When inverse perovskite PbBa3O is calculated with GGA-PBEsol, the cell length a is 5.411 Å, the mass density is 6.658 g/cc and the nearest-neighbor distance averaged over all atoms is 2.930 Å. As measured, it has a = 5.459 Å (antiperovskite).
We ran r²SCAN on cristobalite-type boron phosphate (+0.5% biaxial strain parallel to (110)) and found that its cell length a is 4.361 Å, its c lattice constant is 6.695 Å, its mass density is 2.760 g/cc, its nearest-neighbor distance averaged over all atoms is 1.475 Å and its ε_zz (z normal to the (110) plane) is -0.207 %. Experimentally, unstrained BPO4 (I-4) has a density of 2.81 g/cm³. Experimentally, unstrained BPO4 (tetragonal, ordered low-cristobalite superstructure, I-4) has a = 4.338, c = 6.651 Å (293 K, powder X-ray diffraction with LaB6 standard).
We ran GGA-PBEsol on trigonal palladium ditelluride [P-3m1, no. 164] (-2.4% biaxial strain parallel to (0001)) and found that its cell length a is 3.943 Å, its c lattice constant is 5.224 Å, its mass density is 8.538 g/cc, its nearest-neighbor distance averaged over all atoms is 2.680 Å, its shortest bond length from Te to its first coordination sphere is 2.680 Å and its longest center-to-vertex distance in the Te coordination polyhedron is 2.680 Å. As measured, unstrained PdTe2 (Cd(OH)2 (C6) type, P-3m1) has a density of 8.3 g/cm³ (single crystal, X-ray density). As measured, unstrained PdTe2 (Cd(OH)2 type, P-3m1) has a = 4.037, c = 5.126 Å (293 K, X-ray powder diffraction).
We ran GGA-PBEsol on 2H-aluminum nitride and found that its cell length a is 3.115 Å, its c lattice constant is 4.989 Å, its mass density is 3.248 g/cc and its nearest-neighbor distance averaged over all atoms is 1.893 Å. Experiment gives it a = 3.111, c = 4.98 Å and a density of 3.26 g/cm³ (hexagonal, theoretical).